{"formula": "Bi2RuFeO6", "sg": "R3, rhombohedral", "xc": "DFT-LDA", "remark": "not the ground state; doubtful: it includes the strain energy of another functional's geometry", "ΔEf [eV atom⁻¹]": -1.46}
{"formula": "rock-salt yttrium arsenide", "xc": "DFT (r2SCAN)", "average volume per atom [Å3/atom]": 24.7, "experiment": "volume 24.21 Å³/atom (diffraction)"}
{"formula": "Al2CdS4", "sg": "Fd-3m, cubic", "case": "at p = 1.5 GPa", "xc": "HSE06@PBE", "theoretical lowest direct bandgap [eV]": 3.527, "experiment": "Al2CdS4 (I-4) at ambient pressure: band gap 3.94 eV (single crystal, 85 K, transmittance and reflectance)"}
{"formula": "Al3GaBi4", "sg": "P-43m", "xc": "DFT (PBEsol)", "unit-cell parameter a [Å]": 6.345, "density [g/cm³]": 6.413, "mean NN distance [Å]": 2.746, "minimum first-shell distance around Al [Å]": 2.749, "largest Al–ligand distance in the first coordination shell [Å]": 2.749}
{"formula": "BaCuZrO4", "sg": "I4mm", "case": "at 8 GPa", "xc": "CHGNet 0.3.0 (machine-learned potential)", "average volume per atom [Å3/atom]": 13.2}
{"formula": "NaCuVO4", "sg": "Cmcm, orthorhombic", "xc": "rev-vdW-DF2", "magnetic moment per atom [μ_B/atom]": 0.15}
{"formula": "Ga2AlAs3", "sg": "Imm2", "case": "-1.6% uniaxial strain along [010]", "xc": "GFN1-xTB (tight binding)", "remark": "without LO-TO splitting", "highest-frequency Γ mode without LO–TO splitting [cm-1]": 331}
{"formula": "orthorhombic zinc germanium nitride", "case": "(001) biaxial strain, ε = -1%", "xc": "DFT (PBE)", "hole effective mass (harmonic mean over directions) [mₑ]": 0.465, "strain energy [meV atom⁻¹]": 2.848, "average in-plane stress (tensile positive) [GPa]": -3.834}